DFT results

[PBEsol] rock salt ScN, [110] axis strained uniaxially by -1.2% (remark: without LO-TO splitting): highest zone-center phonon = 324 cm⁻¹; vs observed: ScN (Fm-3m): highest zone-centre phonon 340.7 cm⁻¹ (film, spectroscopic ellipsometry)
[PET-OMAD-S (machine-learned potential)] In3GaTe4 [I422] (remark: without LO-TO splitting): highest zone-center phonon = 183 cm⁻¹
[rev-vdW-DF2] 1T-PtSe2 [P-3m1] (remark: without LO-TO splitting): highest zone-center phonon = 213 cm⁻¹
[PBE] Ge3Si [P-4m2] (remark: without LO-TO splitting): highest zone-center phonon = 385 cm⁻¹
[r2SCAN] In4S5Se [C2] (remark: without LO-TO splitting): highest zone-center phonon = 334 cm⁻¹
[PET-MAD-S 1.6 (machine-learned potential)] Na2MgZn [P6_3/mmc] (remark: without LO-TO splitting): highest zone-center phonon = 205 cm⁻¹
[PET-MAD-S 1.6 (machine-learned potential)] Ti2SiGe [C2/m], +1% biaxial strain parallel to (001) (remark: without LO-TO splitting): highest zone-center phonon = 339 cm⁻¹
[PBE] HfVSi2 [Cmmm] (remark: without LO-TO splitting): highest zone-center phonon = 360 cm⁻¹
[r2SCAN] ZrSiC2 [P6_3mc], [0001] axis strained uniaxially by -0.75% (remark: without LO-TO splitting): highest zone-center phonon = 829 cm⁻¹
[r2SCAN] alpha-MoB2 [P6/mmm], +1.5% shear, axes [0001] and [11-20] (remark: doubtful: differences from other cells or methods may come from unequal k-meshes, smearings or other settings; without LO-TO splitting): highest zone-center phonon = 850 cm⁻¹
[PBE+D3] HgZnSe2 [P3m1] (remark: without LO-TO splitting): highest zone-center phonon = 228 cm⁻¹
[MACE-MPA-0 (machine-learned potential)] Li4OS [P-43m] (remark: without LO-TO splitting): highest zone-center phonon = 716 cm⁻¹